Simulation summary

With r2SCAN meta-GGA, we obtain for Ca3Cu3(AsO4)4 (P2_1/c, #14) a B/G of 1.73, a P-wave velocity V_P of 5.21 km s⁻¹, a S-wave velocity V_S of 2.98 km s⁻¹, a mean acoustic wave velocity of 3.31 km s⁻¹, a θ_D of 417 K and a minimum lattice thermal conductivity κ_min of 1.1 W/(m K).
With r2SCAN meta-GGA, we obtain for CaMg5Cu2 (Immm, #71) (remark: metallic, and in good metals electrons carry most of the heat) a B/G of 2.14, a P-wave velocity V_P of 5.06 km s⁻¹, a S-wave velocity V_S of 2.72 km s⁻¹, a mean acoustic wave velocity of 3.03 km s⁻¹, a θ_D of 324 K and a minimum lattice thermal conductivity κ_min of 0.75 W/(m K).
With r²SCAN+rVV10, we obtain for Zr2Te2Se (P-3m1, #164) (remark: metallic, and in good metals electrons carry most of the heat) a B/G of 1.80, a P-wave velocity V_P of 3.29 km s⁻¹, a S-wave velocity V_S of 1.86 km s⁻¹, a mean acoustic wave velocity of 2.07 km s⁻¹, a θ_D of 206 K and a minimum lattice thermal conductivity κ_min of 0.44 W/(m K).
With r2SCAN meta-GGA, we obtain for Ca2CuP2 (C2/m, #12) a B/G of 1.58, a P-wave velocity V_P of 6.14 km s⁻¹, a S-wave velocity V_S of 3.59 km s⁻¹, a mean acoustic wave velocity of 3.98 km s⁻¹, a θ_D of 436 K and a minimum lattice thermal conductivity κ_min of 1.0 W/(m K).
Calculations on Y10Si3Sb3 (P-62m, #189) with r2SCAN meta-GGA (remark: metallic, and in good metals electrons carry most of the heat) yield a B/G of 1.50, a P-wave velocity V_P of 5.10 km s⁻¹, a S-wave velocity V_S of 3.03 km s⁻¹, a mean acoustic wave velocity of 3.35 km s⁻¹, a θ_D of 336 K and a minimum lattice thermal conductivity κ_min of 0.70 W/(m K).
With r2SCAN meta-GGA, we obtain for YMg4Ga2 (Cmmm, #65) (remark: metallic, and in good metals electrons carry most of the heat) a B/G of 1.64, a P-wave velocity V_P of 5.25 km s⁻¹, a S-wave velocity V_S of 3.04 km s⁻¹, a mean acoustic wave velocity of 3.38 km s⁻¹, a θ_D of 361 K and a minimum lattice thermal conductivity κ_min of 0.81 W/(m K).
With r²SCAN+rVV10, we obtain for BaCa2LaTe4 (P2/m) (remark: metallic, and in good metals electrons carry most of the heat) a B/G of 1.75, a P-wave velocity V_P of 3.82 km s⁻¹, a S-wave velocity V_S of 2.17 km s⁻¹, a mean acoustic wave velocity of 2.42 km s⁻¹, a θ_D of 221 K and a minimum lattice thermal conductivity κ_min of 0.43 W/(m K).
Calculations on γs-Li2FeSiO4 with r²SCAN+U yield a B/G of 2.07, a P-wave velocity V_P of 6.99 km s⁻¹, a S-wave velocity V_S of 3.78 km s⁻¹, a mean acoustic wave velocity of 4.22 km s⁻¹, a θ_D of 575 K and a minimum lattice thermal conductivity κ_min of 1.7 W/(m K).
With r2SCAN meta-GGA, we obtain for Sc3RuC4 (C2/m, #12) (remark: metallic, and in good metals electrons carry most of the heat) a B/G of 1.56, a P-wave velocity V_P of 8.35 km s⁻¹, a S-wave velocity V_S of 4.91 km s⁻¹, a mean acoustic wave velocity of 5.44 km s⁻¹, a θ_D of 717 K and a minimum lattice thermal conductivity κ_min of 2.0 W/(m K).
When ThPt4Ge12 (Im-3) is measured, the Debye temperature is 260 K (polycrystal, calorimetric, T^3 term of the normal-state heat capacity below 6 K). Calculations on filled skutterudite ThPt4Ge12 with r2SCAN meta-GGA (remark: metallic, and in good metals electrons carry most of the heat) yield a B/G of 3.82, a P-wave velocity V_P of 4.16 km s⁻¹, a S-wave velocity V_S of 1.83 km s⁻¹, a mean acoustic wave velocity of 2.07 km s⁻¹, a θ_D of 231 K and a minimum lattice thermal conductivity κ_min of 0.61 W/(m K).
With r2SCAN meta-GGA, we obtain for LaScCu2Si2 (P-3m1, #164) (remark: metallic, and in good metals electrons carry most of the heat) a B/G of 1.56, a P-wave velocity V_P of 5.80 km s⁻¹, a S-wave velocity V_S of 3.41 km s⁻¹, a mean acoustic wave velocity of 3.78 km s⁻¹, a θ_D of 427 K and a minimum lattice thermal conductivity κ_min of 1.0 W/(m K).
With r2SCAN meta-GGA, we obtain for CrN2 (P-6m2, #187) a B/G of 1.37, a P-wave velocity V_P of 11.0 km s⁻¹, a S-wave velocity V_S of 6.67 km s⁻¹, a mean acoustic wave velocity of 7.36 km s⁻¹, a θ_D of 1107 K and a minimum lattice thermal conductivity κ_min of 3.4 W/(m K).